PET-OMat-S (machine-learned potential) predicts that PdNiIn3 [P3m1] has a V/N of 19.5 A^3/atom. DFT-LDA predicts that cubic perovskite BaNbO3 [Pm-3m] has a V/N of 13.5 A^3/atom. When it is measured, the volume is 13.18 Å³/atom (diffraction).